[PBEsol] beta-Co (111), t_film = 22.1 Å: work function = 5.18 eV; vs expt.: Co (fcc, Fm-3m): work function = 5 eV
[PW91] PdSn, thin (100)-oriented layer, thickness ≈ 9 Å, Bi substituted for the outermost Sn: work function = 4.20 eV
[PBEsol] orthorhombic W3Mo2 (010) (space group Fmmm), t_film = 6.7 Å: work function = 4.92 eV
[rev-vdW-DF2] WC-type NbN (11-20), t_film = 8.8 Å: work function = 4.34 eV; vs expt.: NbN (phase not stated): work function = 3.92 eV
[optB88-vdW] monoclinic Co2Al5 (100) (space group C2/m), t_film = 4.2 Å: work function = 4.58 eV
[PBE] 1T-NbSe2, free-standing 2D crystal, 4-layer slab: work function = 4.97 eV; vs expt.: NbSe2 (P63/mmc): work function = 5.9 eV
[LDA] trigonal YSc2N3 (10-10) (space group P-3m1), t_film = 11.3 Å: work function = 3.90 eV
[PBE] monoclinic Ni3Cd2Sn2 (001) (space group C2/m), t_film = 14.7 Å: work function = 4.21 eV
[LDA] hexagonal MnPdGe (10-10) (space group P-62m), t_film = 16.0 Å: work function = 4.80 eV
[PBEsol] monoclinic CoPtCu5 (010) (space group Cm), t_film = 5.2 Å: work function = 4.70 eV
[LDA] orthorhombic NiAl2 (001) (space group Immm), t_film = 8.0 Å: work function = 4.03 eV
[PBEsol] orthorhombic CrSnO4 (100) (space group Cmmm), t_film = 6.5 Å: work function = 6.94 eV
[PBE] FeB-type TiSi (100) (space group Pnma), t_film = 6.5 Å (remark: doubtful): work function = 2.97 eV
[r²SCAN+SOC] monoclinic Mo3Ag2 (100) (space group C2/m), t_film = 20.4 Å: work function = 4.03 eV
[LDA] PdPt (space group P4/nmm), (100) surface, 8.2 Å film: work function = 5.51 eV
[r2SCAN] β-tin Si (001) (space group I41/amd), t_film = 6.6 Å: work function = 4.35 eV; vs expt.: Si (Fd-3m): work function = 4.85 eV (single crystal, (001) face, 2x1 reconstructed clean surface)
[PBEsol] tetragonal TiRuGe (001) (space group P4/nmm), t_film = 12.1 Å: work function = 3.91 eV
[HSE06] trigonal Hf2P2S (11-20) (space group P-3m1), t_film = 7.5 Å (remark: doubtful: the step to a band edge, which was taken from another method's bands, may not hold here): work function = 4.26 eV
[WC] Ni (space group Fm-3m), (111) surface, 8.1 Å film: work function = 5.23 eV; vs expt.: work function = 5.2 eV ((111) face)
[PBEsol] PtCu5 (space group P-3m1), (10-10) surface, 4.5 Å film: work function = 4.81 eV
[PBEsol+D3(BJ)] rhombohedral PbSiC2 (11-20) (space group R3m), t_film = 8.5 Å: work function = 4.55 eV
[PW91] monoclinic Au3Cd2 (001) (space group C2/m), t_film = 14.2 Å: work function = 4.16 eV
[r²SCAN+SOC] monoclinic W3Ge2Si4 (100) (space group C2/m), t_film = 11.9 Å: work function = 4.75 eV
[optB88-vdW] monoclinic NbVC (010) (space group P21/m), t_film = 7.5 Å: work function = 3.78 eV